Simulation summary

1. HfTi3Cr2Si4 (Amm2): DFT-PBEsol (remark: doubtful: the cell and its end members may not have kept one structure) excess enthalpy over a mechanical mixture of P4/mbm Hf2CrSi2 and P4/mbm Ti2CrSi2 10.62 meV per atom
2. Y3MnAlS7 (P63), P substituting for S (site 3 of 3), 1 in 14: DFT (LDA) (remark: not the ground state; doubtful: the moment doesn't fit the electron count, so bands are partly filled on this k-mesh) net spin magnetization integrated over the cell 8.5 μB, largest atomic spin magnetic moment 3.834 μB
3. Pt3In8Ga (Pm-3m), neutral platinum vacancy, 24-atom simulation cell: DFT-r2SCAN density of electronic states g(E) within roughly 0.4 eV on either side of the Fermi level 0.337 states/eV per atom
4. MnRuFeAl (R3m), neutral iron vacancy, 32-atom simulation cell: BLYP (remark: doubtful: the average over energy may be far from the value at the Fermi level itself, and can even change the other way) density of electronic states g(E) within roughly 0.4 eV on either side of the Fermi level 0.750 states/eV per atom
5. wolframite-type magnesium molybdate: r2SCAN+rVV10 average volume per atom 11 Å³/atom [experimental value: MgMoO4 (C2/m): volume = 13.23 Å³/atom (293 K, diffraction)]
6. NbTi3O8 (Immm), neutral oxygen vacancy (site 2 of 3), vs. pure elements, 36 atoms/cell: DFT-HSE06 (remark: doubtful: it includes the strain energy of another functional's geometry) formation enthalpy 5.7 eV
7. (100)-oriented ScRuPtSn surface (I-4m2), film thickness 10.7 Å: vdW-DF3-opt1 work function φ 4.2 eV
8. CoSeBr (C2/m), two-dimensional structure, 2-layer: r2SCAN+rVV10 cleavage energy Ecl 0.3 J m⁻²
9. YScTe (P4/nmm), neutral scandium-on-yttrium antisite defect, vs. pure elements, 24 atoms/cell: DFT-r2SCAN formation enthalpy 0.5 eV
10. CsB2TaO6 (Pmn21), hafnium atom occupying a tantalum lattice site, 1 in every 4 substituted: r2SCAN+D3(BJ) (remark: doubtful: it includes the strain energy of another functional's geometry) substitution energy E_sub 1.1 eV
11. TaNbSi3C5 (P3m1), antimony atom occupying a tantalum lattice site, 1 in every 4 substituted: PBEsol+DMFT max. long-lived d moment (PM state) 0.095 μB, maximum short-time (τ = 0) d-shell moment 1.630 μB
12. Cs2Po5 (C2/m), (001) surface, 15.9 Å film: DFT-r2SCAN electron affinity (EA) 3.1 eV
13. moly disilicide (Pnma), aluminum atom occupying a silicon lattice site (10-fold site), 1 in every 16 substituted: DFT-r2SCAN substitution energy E_sub 0.4 eV
14. (11-20)-oriented PdNiAuIn2 surface (P3m1), film thickness 4.3 Å: DFT-r2SCAN average distance from each atom to its closest neighbor 2.641 Å, z_max − z_min of the slab's atomic positions 2.843 Å, minimum interatomic distance 2.621 Å
15. Nb5Si2P (Fmmm), germanium atom occupying a silicon lattice site, 1 in every 8 substituted: DFT-r2SCAN substitution energy E_sub 0.7 eV
16. Zr6C2N (P-31m), Hf substituting for Zr, 1 in 18: HSE12s (remark: doubtful: the cells may differ in a second way, such as a distortion that only some of them made, so their differences needn't come from the stated change) density of electronic states g(E) within roughly 0.4 eV on either side of the Fermi level 0.578 states/eV per atom